Relaxed structures from a DFT study of interstitial P in MoO3 (Pnma)

They can include metastable forms and reference structures, such as a clean host or a free molecule. Learned potentials proposed many of the starting structures, and made any amorphous part.

A periodic cell (Mo64O192P, charge +3), relaxed in r2SCAN+rVV10 with forces of up to 0.22 eV/Å left:
257
Lattice="0 0 -15.6142 13.7642 0 -7.8071 0 -14.7136 -7.8071" pbc="T T T"
Mo 12.31 -11.98 -27.637
O 10.657 -11.957 -27.484
O 8.081 -13.802 -27.419
O 12.843 -13.801 -27.356
O 12.871 -10.125 -27.33
Mo 8.295 -13.803 -25.691
Mo 8.305 -10.12 -25.659
O 9.951 -13.82 -25.532
O 12.559 -11.966 -25.482
O 9.962 -10.108 -25.484
O 12.514 -8.269 -25.472
O 7.776 -11.969 -25.38
O 5.933 -13.818 -25.338
Mo 12.311 -11.969 -23.754
Mo 12.3 -4.607 -23.752
Mo 12.296 -8.289 -23.74
O 10.657 -12.009 -23.621
O 10.643 -8.263 -23.55
O 10.645 -4.613 -23.611
O 8.066 -13.782 -23.508
O 8.072 -10.133 -23.482
O 12.829 -10.123 -23.452
O 8.107 -6.418 -23.489
O 12.837 -2.767 -23.459
O 12.864 -13.795 -23.424
O 12.852 -6.446 -23.441
O 3.133 -13.912 -23.313
O 5.599 -11.959 -23.331
Mo 1.483 -13.861 -23.139
P 4.516 -9.104 -22.37
Mo 8.261 -13.763 -21.782
Mo 8.399 -10.137 -21.769
Mo 8.346 -6.5 -21.762
O 10.054 -10.26 -21.678
Mo 8.375 -2.724 -21.749
O 9.917 -13.715 -21.602
O 12.525 -11.949 -21.562
O 12.543 -8.293 -21.567
O 6.006 -6.441 -21.632
O 9.994 -6.333 -21.596
O 12.512 -4.604 -21.57
O 10.031 -2.797 -21.635
O 12.543 -0.93 -21.569
O 5.931 -13.824 -21.518
O 7.667 -11.908 -21.466
O 5.376 -10.082 -21.548
O 8 -8.305 -21.482
O 7.654 -4.591 -21.473
O 1.248 -13.807 -21.418
O 1.232 -10.086 -21.44
O 3.895 -8.061 -21.447
O 3.647 -12.177 -21.33
Mo 5.305 -12.055 -21.197
Mo 4.849 -6.742 -20.222
Mo 12.334 -11.948 -19.834
Mo 12.312 -8.292 -19.843
Mo 12.301 -4.608 -19.841
Mo 12.301 -0.937 -19.842
O 10.655 -8.313 -19.689
O 10.644 -0.938 -19.69
O 8.056 -13.793 -19.601
O 10.683 -11.946 -19.628
O 8.092 -10.111 -19.627
O 8.083 -6.45 -19.587
O 10.648 -4.592 -19.65
O 8.122 -2.787 -19.618
O 12.869 -13.789 -19.522
O 0.935 -11.956 -19.53
O 5.593 -11.966 -19.49
O 3.054 -10.063 -19.459
O 12.877 -10.115 -19.508
O 0.87 -8.279 -19.533
O 12.834 -6.452 -19.533
O 12.839 -2.767 -19.527
O 3.084 -6.553 -19.446
O 5.462 -5.237 -19.424
O 3.099 -13.857 -19.337
O 5.588 -8.001 -19.337
Mo 1.443 -13.823 -19.208
Mo 1.409 -10.143 -19.182
Mo 1.296 -6.449 -19.25
Mo 8.319 -13.803 -17.881
Mo 8.325 -10.136 -17.894
Mo 8.331 -6.456 -17.855
Mo 8.317 -2.769 -17.879
O 9.978 -13.795 -17.741
O 9.98 -10.121 -17.729
O 9.988 -6.462 -17.713
O 12.524 -4.609 -17.651
O 5.919 -2.82 -17.716
O 9.97 -2.761 -17.695
O 12.521 -0.912 -17.66
O 7.787 -11.953 -17.585
O 12.594 -11.936 -17.628
O 5.977 -10.113 -17.626
O 7.776 -8.29 -17.567
O 12.555 -8.3 -17.648
O 7.755 -4.619 -17.598
O 7.76 -0.949 -17.587
O 1.193 -13.799 -17.492
O 5.941 -13.787 -17.539
O 1.258 -10.107 -17.467
O 1.227 -6.454 -17.548
O 3.77 -4.662 -17.45
O 1.253 -2.794 -17.527
O 3.753 -0.967 -17.496
O 3.751 -11.917 -17.449
O 3.814 -8.294 -17.363
Mo 5.409 -11.962 -17.284
O 6.003 -6.482 -17.295
Mo 5.428 -4.622 -17.307
Mo 5.409 -0.951 -17.309
Mo 5.471 -8.33 -17.18
Mo 12.339 -11.965 -15.911
Mo 12.347 -8.267 -15.925
Mo 12.295 -4.583 -15.93
Mo 12.3 -0.911 -15.932
O 10.686 -11.911 -15.782
O 10.696 -8.342 -15.755
O 10.641 -4.604 -15.764
O 10.648 -0.885 -15.754
O 8.13 -13.775 -15.697
O 8.108 -10.114 -15.694
O 8.163 -6.443 -15.67
O 8.064 -2.778 -15.713
O 12.888 -13.775 -15.616
O 0.912 -11.947 -15.615
O 5.636 -11.894 -15.563
O 13.041 -10.124 -15.612
O 0.881 -8.28 -15.623
O 12.852 -6.447 -15.62
O 0.892 -4.625 -15.64
O 12.829 -2.754 -15.628
O 5.614 -1.017 -15.586
O 0.916 -0.945 -15.639
O 3.1 -13.772 -15.508
O 3.05 -6.462 -15.502
O 5.637 -4.51 -15.55
O 3.095 -2.8 -15.494
O 3.087 -10.091 -15.426
O 5.67 -8.412 -15.44
Mo 1.449 -13.782 -15.305
Mo 1.43 -10.118 -15.281
Mo 1.397 -6.456 -15.283
Mo 1.44 -2.797 -15.326
Mo 8.359 -13.764 -13.973
Mo 8.335 -10.102 -13.965
Mo 8.308 -2.754 -13.983
Mo 8.36 -6.433 -13.939
O 10.017 -13.753 -13.812
O 12.569 -11.931 -13.754
O 9.993 -10.117 -13.803
O 10.015 -6.433 -13.758
O 9.967 -2.748 -13.833
O 5.991 -13.76 -13.732
O 7.809 -11.946 -13.654
O 7.809 -8.269 -13.658
O 12.559 -8.304 -13.75
O 5.913 -6.453 -13.656
O 7.793 -4.605 -13.673
O 12.53 -4.603 -13.747
O 7.78 -0.91 -13.688
O 12.55 -0.915 -13.748
O 1.249 -13.782 -13.576
O 1.185 -10.111 -13.564
O 5.98 -10.136 -13.57
O 1.2 -6.447 -13.565
O 3.715 -4.639 -13.602
Mo 5.37 -4.616 -13.599
O 1.204 -2.782 -13.608
O 5.971 -2.75 -13.617
O 3.77 -11.951 -13.55
Mo 5.387 -8.271 -13.483
O 3.731 -8.232 -13.512
O 3.755 -0.974 -13.536
Mo 5.425 -11.93 -13.351
Mo 5.412 -0.963 -13.358
Mo 12.31 -8.307 -12.025
Mo 12.302 -4.567 -12.023
Mo 12.313 -0.899 -12.026
O 10.657 -8.285 -11.871
O 10.65 -4.59 -11.856
O 10.658 -0.903 -11.875
O 8.108 -10.102 -11.771
O 8.067 -6.456 -11.768
O 8.118 -2.748 -11.796
O 0.92 -11.941 -11.696
O 3.118 -10.136 -11.665
O 0.925 -8.286 -11.7
O 12.929 -6.443 -11.74
O 0.88 -4.601 -11.716
O 5.626 -4.625 -11.736
O 12.856 -2.757 -11.717
O 0.896 -0.93 -11.728
O 5.609 -12.031 -11.621
O 5.673 -8.263 -11.644
O 3.074 -6.404 -11.58
O 3.079 -2.77 -11.622
O 5.621 -0.87 -11.628
O 3.117 -13.751 -11.543
Mo 1.463 -13.776 -11.399
Mo 1.477 -10.113 -11.408
Mo 1.417 -6.435 -11.414
Mo 1.429 -2.766 -11.414
Mo 8.315 -2.76 -10.069
Mo 8.324 -6.449 -10.042
O 9.982 -6.462 -9.918
Mo 5.38 -4.591 -9.927
O 12.549 -4.627 -9.867
O 9.972 -2.76 -9.883
O 5.939 -10.16 -9.789
O 3.708 -8.289 -9.819
Mo 5.366 -8.283 -9.818
O 3.731 -4.559 -9.771
O 7.768 -4.607 -9.794
O 5.969 -2.725 -9.836
O 12.547 -0.905 -9.847
O 1.219 -13.773 -9.67
O 7.745 -8.275 -9.729
O 1.168 -6.444 -9.689
O 5.861 -6.444 -9.729
O 1.243 -2.757 -9.681
O 7.797 -0.919 -9.743
O 3.737 -11.924 -9.6
O 1.397 -10.104 -9.65
O 3.76 -0.969 -9.607
Mo 5.399 -11.968 -9.463
Mo 5.417 -0.935 -9.466
Mo 12.318 -0.923 -8.122
O 10.664 -0.896 -7.96
O 5.677 -4.435 -7.929
O 8.093 -2.782 -7.851
O 1.108 -11.9 -7.793
O 5.411 -8.477 -7.798
O 0.955 -8.293 -7.825
O 3.087 -6.391 -7.816
O 0.895 -4.583 -7.826
O 0.932 -0.919 -7.806
O 5.651 -0.959 -7.72
Mo 1.442 -6.391 -7.565
O 3.114 -2.798 -7.616
Mo 1.403 -10.101 -7.519
O 3.31 -9.849 -7.455
Mo 1.452 -2.74 -7.51
Mo 5.593 -4.452 -6.216
O 7.844 -0.915 -5.864
O 1.285 -6.448 -5.826
O 3.974 -4.883 -5.839
O 1.186 -2.777 -5.787
O 5.903 -2.71 -5.774
O 3.739 -0.81 -5.717
Mo 5.398 -0.811 -5.589
O 0.922 -4.635 -3.935
O 0.958 -0.917 -3.902
O 5.657 -0.844 -3.867
O 3.112 -2.823 -3.844
Mo 1.462 -2.743 -3.636

A periodic cell (Mo32O96P, charge +5), relaxed in r2SCAN+rVV10 with forces of up to 0.23 eV/Å left:
129
Lattice="0 7.3568 -7.8071 0 -7.3568 -7.8071 -13.7642 0 0" pbc="T T T"
O -3.918 0.917 -13.946
O -1.243 -0.893 -13.752
O -6.016 -0.918 -13.696
O -7.725 0.921 -13.702
O -12.514 0.927 -13.626
O -10.053 -0.906 -13.544
Mo -5.674 0.918 -13.467
Mo -8.403 -0.964 -13.396
Mo -1.457 -0.915 -12.018
Mo -1.457 2.758 -12.018
O -3.116 2.745 -11.862
O -5.646 -2.743 -11.813
O -3.115 -0.903 -11.846
O -0.931 -2.763 -11.728
O -12.87 -0.918 -11.726
O -8.142 -0.897 -11.677
O -5.597 0.912 -11.75
O -0.934 0.921 -11.695
O -8.15 2.74 -11.679
O -12.869 2.759 -11.712
O -10.675 -2.751 -11.583
O -10.675 0.921 -11.572
Mo -12.328 -2.749 -11.404
Mo -12.328 0.919 -11.393
Mo -5.455 -2.764 -10.089
Mo -5.451 4.606 -10.088
O -3.812 -2.867 -9.858
O -3.773 0.923 -9.866
O -3.808 4.692 -9.854
O -6.052 -4.602 -9.797
O -1.221 -4.599 -9.786
O -7.84 -2.734 -9.796
O -5.931 -0.894 -9.802
O -1.234 -0.945 -9.836
O -7.787 0.921 -9.79
O -5.933 2.734 -9.815
O -1.249 2.784 -9.836
O -7.832 4.578 -9.796
O -12.545 -2.755 -9.668
O -12.556 0.914 -9.67
Mo -5.416 0.92 -9.719
O -12.548 4.611 -9.666
O -10.042 -4.593 -9.629
O -10.047 -0.88 -9.622
O -10.043 2.728 -9.615
Mo -8.391 -4.544 -9.476
Mo -8.396 -0.893 -9.478
Mo -8.392 2.737 -9.478
Mo -1.214 -4.585 -8.09
Mo -1.508 -0.884 -8.129
Mo -1.515 2.72 -8.129
Mo -1.219 6.424 -8.089
O -3.167 -0.87 -7.999
O -3.173 2.696 -7.987
O -5.417 -6.428 -7.858
P -3.852 -6.43 -7.868
O -3.046 -5.084 -7.875
O -5.733 -2.746 -7.91
O -5.661 0.927 -7.87
O -5.731 4.578 -7.91
O -3.048 6.935 -7.89
O -0.772 -6.434 -7.814
O -12.921 -4.567 -7.835
O -8.148 -4.582 -7.753
O -1.068 -2.797 -7.802
O -12.876 -0.926 -7.812
O -8.132 -0.897 -7.756
O -0.961 0.92 -7.833
O -8.122 2.741 -7.756
O -12.878 2.769 -7.826
O -1.093 4.639 -7.806
O -12.928 6.407 -7.821
O -8.153 6.424 -7.752
O -10.633 -6.441 -7.698
O -10.594 -2.713 -7.65
O -10.659 0.921 -7.653
O -10.593 4.556 -7.648
Mo -12.286 -6.437 -7.529
Mo -12.247 -2.697 -7.522
Mo -12.312 0.922 -7.515
Mo -12.247 4.537 -7.525
Mo -5.456 -2.751 -6.196
Mo -5.456 4.588 -6.195
O -3.8 -2.814 -6.086
Mo -5.419 0.919 -6.067
O -3.801 4.656 -6.082
O -1.275 -0.93 -5.992
O -3.77 0.913 -5.966
O -1.265 2.771 -5.994
O -6.014 -4.598 -5.877
O -1.227 -4.618 -5.942
O -7.845 -2.738 -5.868
O -5.938 -0.897 -5.856
O -7.78 0.92 -5.86
O -7.844 4.579 -5.866
O -12.532 -2.765 -5.813
O -12.57 0.928 -5.798
O -5.934 2.737 -5.848
O -12.536 4.594 -5.816
O -10.053 -4.608 -5.746
O -10.041 -0.879 -5.706
O -10.041 2.721 -5.719
Mo -8.404 -4.552 -5.591
Mo -8.391 -0.896 -5.564
Mo -8.392 2.736 -5.566
Mo -1.426 -0.918 -4.266
Mo -1.424 2.758 -4.269
O -5.639 -2.761 -4.005
O -3.073 -0.884 -4
O -5.579 0.917 -3.984
O -3.073 2.721 -4.014
O -0.929 -2.751 -3.917
O -12.881 -0.924 -3.912
O -0.908 0.92 -3.924
O -12.884 2.764 -3.901
O -10.675 -2.765 -3.771
O -8.131 -0.888 -3.837
O -10.674 0.924 -3.782
O -8.144 2.729 -3.837
Mo -12.328 -2.766 -3.596
Mo -12.326 0.919 -3.61
Mo -5.698 0.922 -2.279
O -6.039 -0.911 -1.979
O -1.211 -0.913 -1.978
O -12.537 0.914 -1.874
O -7.73 0.92 -1.92
O -10.039 -0.925 -1.83
O -3.943 0.934 -1.803
Mo -8.389 -0.97 -1.67

A periodic cell (Mo64O192P, charge +5), relaxed in r2SCAN+rVV10:
257
Lattice="0 0 -15.6142 13.7642 0 -7.8071 0 -14.7136 -7.8071" pbc="T T T"
Mo 12.297 -11.955 -27.656
O 10.64 -11.937 -27.508
O 8.099 -13.798 -27.418
O 12.827 -10.107 -27.354
O 12.813 -13.794 -27.341
Mo 8.334 -13.789 -25.696
Mo 8.334 -10.132 -25.706
O 9.989 -13.776 -25.542
O 12.507 -11.932 -25.472
O 9.988 -10.124 -25.545
O 12.529 -8.272 -25.484
O 5.967 -13.781 -25.381
O 7.807 -11.941 -25.389
Mo 12.306 -8.264 -23.758
Mo 12.306 -4.612 -23.758
Mo 12.284 -11.907 -23.75
O 10.629 -11.914 -23.581
O 10.646 -8.244 -23.59
O 10.646 -4.631 -23.587
O 8.109 -13.784 -23.514
O 8.112 -10.055 -23.516
O 8.114 -6.433 -23.473
O 12.812 -13.762 -23.433
O 5.666 -11.923 -23.354
O 12.833 -10.093 -23.433
O 12.85 -6.438 -23.444
O 12.832 -2.783 -23.433
O 3.092 -13.801 -23.281
Mo 1.438 -13.832 -23.125
Mo 8.335 -13.777 -21.791
Mo 8.336 -10.115 -21.79
Mo 8.335 -2.761 -21.792
Mo 8.351 -6.437 -21.664
O 9.989 -13.771 -21.622
O 12.508 -11.93 -21.558
O 9.989 -10.091 -21.614
O 12.501 -8.26 -21.578
O 10.005 -6.438 -21.57
O 12.508 -4.615 -21.58
O 9.988 -2.781 -21.616
O 12.507 -0.945 -21.558
O 5.97 -13.775 -21.485
O 7.812 -11.932 -21.485
O 5.978 -10.091 -21.466
O 7.815 -8.238 -21.452
O 5.985 -6.437 -21.464
O 1.199 -13.803 -21.403
O 1.226 -10.115 -21.435
O 7.815 -4.635 -21.448
O 3.777 -11.95 -21.33
O 3.761 -8.27 -21.35
Mo 5.43 -11.939 -21.169
Mo 5.413 -8.27 -21.171
Mo 12.346 -8.269 -19.86
Mo 12.347 -4.605 -19.862
Mo 12.301 -11.945 -19.836
Mo 12.302 -0.93 -19.836
O 8.1 -13.793 -19.612
O 10.647 -11.921 -19.644
O 8.124 -10.088 -19.596
O 10.698 -8.219 -19.592
O 8.203 -6.438 -19.582
O 10.698 -4.653 -19.601
O 8.123 -2.783 -19.598
O 10.648 -0.956 -19.642
O 12.813 -13.794 -19.535
O 0.885 -11.947 -19.534
O 12.844 -10.098 -19.511
O 0.899 -8.27 -19.541
O 12.887 -6.437 -19.506
O 12.845 -2.777 -19.511
O 3.076 -13.783 -19.375
O 5.658 -11.949 -19.443
O 3.084 -10.117 -19.387
O 5.629 -8.241 -19.436
O 3.092 -6.437 -19.384
O 5.626 -4.633 -19.436
Mo 1.421 -13.78 -19.213
Mo 1.428 -10.11 -19.213
Mo 1.436 -6.437 -19.201
Mo 8.334 -13.799 -17.89
Mo 8.306 -10.133 -17.87
Mo 8.08 -6.437 -17.875
Mo 8.303 -2.742 -17.872
O 9.989 -13.812 -17.734
O 5.967 -13.808 -17.574
O 7.809 -11.952 -17.574
O 12.526 -11.95 -17.625
O 5.926 -10.125 -17.575
O 9.953 -10.042 -17.636
O 7.714 -8.262 -17.584
O 12.549 -8.271 -17.58
O 7.707 -4.612 -17.589
O 12.543 -4.604 -17.58
O 9.95 -2.841 -17.638
O 5.924 -2.749 -17.575
O 7.81 -0.923 -17.572
O 12.53 -0.927 -17.627
O 1.193 -13.782 -17.487
O 1.21 -10.103 -17.491
O 1.222 -6.438 -17.481
O 6.045 -6.438 -17.527
O 1.21 -2.77 -17.491
O 3.75 -11.985 -17.426
O 3.735 -8.273 -17.443
O 9.837 -6.431 -17.398
O 3.735 -4.606 -17.441
O 3.748 -0.887 -17.425
Mo 5.402 -11.991 -17.27
Mo 5.385 -8.327 -17.271
Mo 5.386 -4.548 -17.271
Mo 5.401 -0.883 -17.27
Mo 12.27 -12.043 -15.912
Mo 12.552 -8.305 -15.878
Mo 12.554 -4.572 -15.879
Mo 12.274 -0.835 -15.913
O 10.613 -12.022 -15.771
O 10.617 -0.859 -15.775
O 8.11 -13.802 -15.706
O 8.024 -10.082 -15.706
O 10.723 -7.781 -15.676
O 8.356 -6.434 -15.655
P 9.918 -6.435 -15.662
O 10.724 -5.09 -15.668
O 8.022 -2.798 -15.706
O 12.812 -13.828 -15.624
O 0.891 -11.936 -15.619
O 12.702 -10.084 -15.612
O 0.898 -8.271 -15.612
O 13.005 -6.436 -15.622
O 0.899 -4.604 -15.614
O 12.714 -2.79 -15.612
O 0.891 -0.938 -15.618
O 3.094 -13.783 -15.473
O 5.641 -11.968 -15.545
O 3.097 -10.117 -15.472
O 5.606 -8.271 -15.543
O 3.101 -6.438 -15.47
O 5.607 -4.604 -15.543
O 3.097 -2.757 -15.472
O 5.64 -0.907 -15.545
Mo 1.439 -13.755 -15.317
Mo 1.441 -10.101 -15.303
Mo 1.445 -6.437 -15.302
Mo 1.442 -2.773 -15.303
Mo 8.335 -13.812 -13.983
Mo 8.298 -10.142 -13.989
Mo 8.298 -2.734 -13.991
O 9.958 -10.065 -13.886
O 9.849 -6.44 -13.938
O 9.957 -2.807 -13.889
O 9.989 -13.823 -13.813
O 12.529 -11.945 -13.774
O 12.533 -8.251 -13.753
O 12.539 -4.622 -13.752
O 12.531 -0.931 -13.774
O 5.97 -13.813 -13.678
O 7.81 -11.954 -13.679
O 5.914 -10.13 -13.675
O 7.732 -8.267 -13.682
O 6.037 -6.437 -13.687
O 7.734 -4.608 -13.677
O 5.913 -2.745 -13.675
O 7.808 -0.921 -13.684
O 1.2 -13.783 -13.596
O 1.216 -10.105 -13.575
O 1.221 -6.437 -13.573
O 1.217 -2.771 -13.576
O 3.746 -11.996 -13.514
O 3.716 -8.281 -13.531
Mo 8.087 -6.438 -13.459
O 3.715 -4.594 -13.532
O 3.746 -0.877 -13.514
Mo 5.401 -11.996 -13.368
Mo 5.37 -8.331 -13.39
Mo 5.369 -4.544 -13.39
Mo 5.4 -0.879 -13.369
Mo 12.303 -8.272 -12.013
Mo 12.304 -4.601 -12.013
Mo 12.298 -0.919 -12.042
O 10.643 -8.235 -11.869
O 10.643 -4.635 -11.876
O 10.641 -0.939 -11.895
O 8.102 -10.082 -11.817
O 8.101 -2.788 -11.818
O 0.887 -11.954 -11.704
O 0.896 -8.277 -11.69
O 5.628 -8.253 -11.67
O 8.175 -6.44 -11.738
O 12.849 -6.437 -11.718
O 0.897 -4.598 -11.687
O 5.625 -4.621 -11.67
O 12.828 -2.767 -11.739
O 0.888 -0.92 -11.706
O 3.076 -13.802 -11.567
O 5.651 -11.961 -11.648
O 3.087 -10.13 -11.565
O 3.108 -6.437 -11.586
O 3.087 -2.744 -11.565
O 5.651 -0.913 -11.648
Mo 1.422 -13.807 -11.406
Mo 1.432 -10.132 -11.402
Mo 1.454 -6.437 -11.413
Mo 1.433 -2.743 -11.402
Mo 8.333 -2.742 -10.093
O 12.526 -4.603 -9.87
O 9.987 -2.752 -9.932
O 12.507 -0.943 -9.858
O 5.975 -10.094 -9.789
O 7.824 -8.239 -9.805
O 5.978 -6.437 -9.775
O 10.001 -6.433 -9.847
O 7.821 -4.634 -9.81
O 5.973 -2.78 -9.789
O 7.806 -0.933 -9.772
O 1.192 -13.806 -9.68
O 1.208 -10.113 -9.66
O 1.248 -6.439 -9.671
Mo 8.353 -6.436 -9.706
O 1.21 -2.759 -9.661
O 3.775 -11.948 -9.62
O 3.754 -8.283 -9.617
O 3.754 -4.591 -9.614
O 3.773 -0.923 -9.62
Mo 5.43 -11.938 -9.464
Mo 5.411 -8.272 -9.47
Mo 5.411 -4.602 -9.47
Mo 5.428 -0.936 -9.463
Mo 12.283 -0.97 -8.136
O 10.628 -0.963 -7.969
O 8.11 -2.824 -7.903
O 0.888 -11.963 -7.818
O 0.836 -8.309 -7.824
O 0.84 -4.566 -7.826
O 0.891 -0.91 -7.816
O 3.157 -10.158 -7.658
O 5.662 -8.259 -7.746
O 3.132 -6.439 -7.696
O 5.663 -4.615 -7.746
O 3.157 -2.715 -7.658
O 5.664 -0.95 -7.74
Mo 1.504 -10.194 -7.531
Mo 1.478 -6.437 -7.531
Mo 1.504 -2.68 -7.53
O 5.976 -2.784 -5.852
O 7.81 -0.943 -5.874
O 1.251 -6.437 -5.821
O 1.227 -2.76 -5.82
O 3.759 -4.605 -5.738
O 3.776 -0.923 -5.715
Mo 5.411 -4.605 -5.557
Mo 5.429 -0.936 -5.554
O 0.9 -4.604 -3.925
O 0.886 -0.927 -3.92
O 3.085 -2.756 -3.771
O 5.657 -0.926 -3.828
Mo 1.429 -2.764 -3.598

A periodic cell (Mo32O96P, charge +5), relaxed in r2SCAN+rVV10 with forces of up to 0.12 eV/Å left:
129
Lattice="0 7.3568 -7.8071 0 -7.3568 -7.8071 -13.7642 0 0" pbc="T T T"
Mo -5.358 0.835 -13.918
O -3.714 1.017 -13.756
O -1.171 -0.947 -13.722
O -7.669 0.931 -13.721
O -5.702 -0.973 -13.642
O -9.813 -0.654 -13.645
O -12.434 0.908 -13.595
Mo -8.939 0.614 -12.354
Mo -1.445 -0.959 -12.004
Mo -1.436 2.79 -11.994
O -3.1 -0.942 -11.881
O -5.621 -2.77 -11.777
O -3.083 2.773 -11.789
O -0.872 -2.77 -11.691
O -10.701 -2.715 -11.69
O -12.86 -0.92 -11.693
O -5.66 0.888 -11.74
O -0.803 0.913 -11.7
O -12.798 2.722 -11.692
O -10.653 0.792 -11.586
O -8.291 2.09 -11.462
O -8.211 -0.633 -11.444
Mo -12.482 0.905 -11.399
Mo -12.34 -2.78 -11.35
Mo -8.351 -4.531 -9.999
Mo -5.389 -2.778 -10.046
Mo -5.404 0.895 -10.011
Mo -5.416 4.574 -10.012
O -7.8 -2.761 -9.892
O -3.74 -2.761 -9.876
O -3.751 0.893 -9.892
O -7.889 4.537 -9.911
O -5.988 -4.614 -9.773
O -1.201 -4.61 -9.829
O -9.987 -4.461 -9.785
O -1.222 -0.908 -9.825
O -6.004 2.729 -9.753
O -1.127 2.755 -9.807
O -3.768 4.6 -9.838
O -5.988 -0.95 -9.705
O -12.513 0.909 -9.698
O -12.44 -2.762 -9.633
O -10.022 2.762 -9.581
Mo -8.363 2.758 -9.562
O -12.326 4.584 -9.649
O -9.938 -0.99 -9.475
O -7.816 0.853 -9.36
Mo -8.287 -0.948 -9.285
Mo -1.463 -4.596 -8.11
Mo -1.441 -0.938 -8.093
Mo -1.416 2.721 -8.09
Mo -1.417 6.457 -8.092
O -3.117 -4.617 -7.976
O -8.068 -4.458 -7.961
O -3.068 2.718 -8
O -3.09 -0.884 -7.913
O -3.067 6.395 -7.912
O -10.663 -6.408 -7.821
O -5.621 -6.447 -7.844
O -0.893 -6.447 -7.785
O -12.849 -4.597 -7.796
O -5.629 -2.781 -7.816
O -0.921 -2.764 -7.804
O -12.814 -0.954 -7.785
O -5.591 0.924 -7.815
O -0.816 0.925 -7.798
O -12.631 2.795 -7.779
O -5.683 4.555 -7.843
O -0.715 4.579 -7.794
O -8.324 6.171 -7.798
O -12.794 6.42 -7.815
O -10.653 0.806 -7.703
O -8.103 2.85 -7.74
O -8.06 -1.208 -7.559
Mo -12.304 -6.408 -7.525
O -10.622 -2.855 -7.527
Mo -12.303 0.845 -7.457
Mo -12.421 4.604 -7.499
Mo -12.288 -2.793 -7.443
O -10.457 4.887 -7.435
P -9.279 5.6 -6.732
Mo -8.093 -4.523 -6.252
Mo -5.332 -2.729 -6.095
Mo -5.402 0.948 -6.087
O -3.665 4.425 -6.061
Mo -5.317 4.562 -6.13
O -3.68 -2.785 -5.989
O -7.848 0.861 -5.97
O -6.053 -4.596 -5.851
O -1.233 -4.602 -5.91
O -1.187 -0.927 -5.92
O -3.755 1.003 -5.905
O -10.08 2.507 -5.879
Mo -8.437 2.655 -5.876
O -1.19 2.761 -5.931
O -8.406 4.638 -5.895
O -9.692 -4.971 -5.791
O -5.918 -0.926 -5.803
O -6.073 2.779 -5.821
O -12.542 4.614 -5.811
O -12.584 -2.789 -5.737
O -9.998 -0.901 -5.654
O -12.488 0.898 -5.746
O -7.853 -2.811 -5.622
Mo -8.348 -0.947 -5.585
Mo -1.434 -0.931 -4.198
Mo -1.433 2.73 -4.196
O -3.087 -0.952 -4.049
O -8.144 2.68 -3.992
O -3.083 2.751 -4.02
O -10.619 -2.846 -3.883
O -5.615 -2.783 -3.943
O -0.854 -2.766 -3.867
O -12.766 -0.939 -3.874
O -5.714 0.895 -3.913
O -0.883 0.902 -3.896
O -12.829 2.763 -3.895
O -8.037 -0.858 -3.814
O -10.641 0.964 -3.706
Mo -12.256 -2.754 -3.592
Mo -12.304 0.919 -3.571
Mo -5.403 0.892 -2.19
O -3.75 0.864 -2.103
O -10.011 -0.951 -2.006
O -1.197 -0.944 -2.005
Mo -8.364 -0.891 -1.91
O -6.037 -0.946 -1.898
O -12.583 0.917 -1.864
O -7.927 0.917 -1.86
